Calculated properties

At the r2SCAN meta-GGA level, Li2AgLuCl6 (space group C2/m) shows a D_calc of 3.66 g/cm3, a decomposition energy (negative if stable) of 9 meV per atom and an E_coh of 3.79 eV per atom. According to HSE06 hybrid DFT, Ba2Pt (space group R-3m) (no spin) has a D_calc of 5.63 g/cm3. At the r2SCAN meta-GGA level, FeCo2B (space group Pnma) shows a calculated E_g of 0.0 eV. At the r2SCAN+U level, MgFeO2 (space group C2/c) shows an enthalpy of formation of -2.2 eV per atom. According to r2SCAN meta-GGA, EuBeSi (space group I41md) has a G of 37 GPa and an E-modulus of 94 GPa. According to HSE06 hybrid DFT, kononovite (NaMg(SO4)F) has a calculated minimum vertical gap between the valence and conduction bands of 7.88 eV. At the PBEsol+DMFT at 1200 K with a fixed double counting, paramagnetic level, NaFe2O4 (space group P2/m) (double counting: fixed, kelvin: 1200) shows a maximum single-axis long-lived local moment of the paramagnetic phase from DMFT of 4.0 μ_B and a largest single-axis instantaneous local moment from dynamical mean-field theory of 4.06 μ_B. At the r2SCAN+rVV10 level, lead nickelate (PbNiO3) (space group R3c) shows a volume of 12 Å^3/atom. At the r2SCAN meta-GGA level, normal spinel magnesium thioindate (no spin) shows an enthalpy of formation of -1.0 eV per atom. According to HSE06 hybrid DFT, ThOTe (space group P4/nmm) has a bulk modulus calculated with the HSE06 hybrid functional of 29 GPa, a HSE06 shear modulus G of 25 GPa and an E (HSE06) of 58 GPa. At the r2SCAN meta-GGA level, LiMnNiSi (space group P4/nmm) shows a D_calc of 5.08 g/cm3, a decomposition energy (negative if stable) of 149 meV per atom, an E_coh of 3.80 eV per atom and an electronic DOS g(E_F) of 0.31 per eV per atom. According to r2SCAN meta-GGA, TcMnGa2 (space group Fm-3m) has a G of 62 GPa and an E-modulus of 164 GPa. At the r2SCAN meta-GGA level, Ba2CrRuO6 (space group R-3m) shows a volume of 13 Å^3/atom. According to GGA-PBE, Pt5Ga3 (space group Cmmm) has a G of 45 GPa and an E-modulus of 126 GPa. According to r2SCAN+U, lithium chromite (LiCrO2) (space group Fd-3m) has a highest magnetic moment on any atom of 2.41 μ_B, a J_s of 0.00 T and a FM stabilisation energy against the most favourable competing order of -45 meV per magnetic atom. Experimentally, LiCrO2 (R-3m) has an ordered moment of 2.68 μB (for Cr, give or take 0.13). At the r2SCANh level, LiYBr2Cl2 (space group I-4) shows a net spin moment of 0.0 μB per atom. According to HSE06 hybrid DFT, Cu2FeHfS4 (space group P-4m2) has an E_g^HSE06 of 0.00 eV. At the r2SCAN+rVV10 level, La2CuAuSe4 (space group Pma2) shows a D_calc of 7.34 g/cm3, a decomposition energy (negative if stable) of 45 meV per atom and an E_coh of 4.90 eV per atom. According to r2SCAN meta-GGA, SnNb3S6 (space group P-6m2) has a D_calc of 4.76 g/cm3, a decomposition energy (negative if stable) of 60 meV per atom, an E_coh of 5.15 eV per atom and an electronic DOS g(E_F) of 0.56 per eV per atom. When SnNb3S6 (hexagonal, Sn-intercalated NbS2) is measured, the density is 4.707 g/cm³ (calculated from X-ray cell). According to r2SCAN+rVV10, TlAl2F7 (space group Cmcm) has a G of 39 GPa and an E-modulus of 96 GPa. According to r2SCAN meta-GGA, CsSr2ReO6 (space group P21/m) has a D_calc of 6.27 g/cm3, a decomposition energy (negative if stable) of 15 meV per atom and an E_coh of 5.36 eV per atom. According to r2SCAN+rVV10, SrLuCuSe3 (space group Cmcm) has an incompressibility of 57 GPa. At the r2SCAN meta-GGA level, Li3MnSb2 (space group P42/nmc) shows a highest magnetic moment on any atom of 4.09 μ_B, a J_s of 0.37 T, a Fermi-level spin polarization magnitude of 100 % and a FM stabilisation energy against the most favourable competing order of 40 meV per magnetic atom. At the DD-r2SCANH with spin-orbit coupling level, RbAu3S2 (space group P-3m1) shows a DD-r²SCANH E_g(min. direct) − E_g(fundamental) of 0.23 eV.